As8Cs2Na2P4Si11Sn in Pm by r2SCAN → average volume per atom 27.5 Å³/atom
zircon-type HfO4Si by r2SCAN → average volume per atom 10.8 Å³/atom [experimental value: volume 10.73 Å³/atom (diffraction)]
BaO8Rb2W2 in R-3m by r2SCAN → average volume per atom 18.4 Å³/atom
Ge2Mo3N2 in Pbcm by r2SCAN → average volume per atom 13.0 Å³/atom